| formula | space group | theory | result | lab value |
|---|---|---|---|---|
| germanium | - | r2SCAN | ν_H 0.199; empirically predicted hardness H_V 8.295 GPa; polycrystalline longitudinal elastic wave velocity v_l 5.271 km s⁻¹; transverse elastic wave velocity in the polycrystal 3.230 km s⁻¹; θ_D^el 373.8 K | Poisson's ratio 0.278 (cubic), microindentation hardness 7.644 GPa, longitudinal speed of sound 5.295 km/s (cubic, 0 K), transverse speed of sound 3.1 km/s (293 K), Debye temperature 373 K (calorimetric) |
| double perovskite LiBa2ReO6 | Fm-3m | r2SCAN | ν_H 0.279; polycrystalline longitudinal elastic wave velocity v_l 4.776 km s⁻¹; transverse elastic wave velocity in the polycrystal 2.643 km s⁻¹; θ_D^el 369.1 K | - |
| gallium arsenide | - | LAK | ν_H 0.215; empirically predicted hardness H_V 7.128 GPa; polycrystalline longitudinal elastic wave velocity v_l 5.085 km s⁻¹; transverse elastic wave velocity in the polycrystal 3.063 km s⁻¹; θ_D^el 350.2 K | Poisson's ratio 0.24, microindentation hardness 7.5 GPa, longitudinal speed of sound 5.12 km/s, transverse speed of sound 3.35 km/s (single crystal, 300 K, piezoelectrically active shear mode), Debye temperature 344 K (0 K) |
| cubic BaZrO3 | Pm-3m | PBE | ν_H 0.243; polycrystalline longitudinal elastic wave velocity v_l 6.704 km s⁻¹; transverse elastic wave velocity in the polycrystal 3.906 km s⁻¹; θ_D^el 521.6 K | Poisson's ratio 0.237 (polycrystal, 96% dense, 298 K), Debye temperature 544 K (from elastic constants, ultrasonic pulse echo) |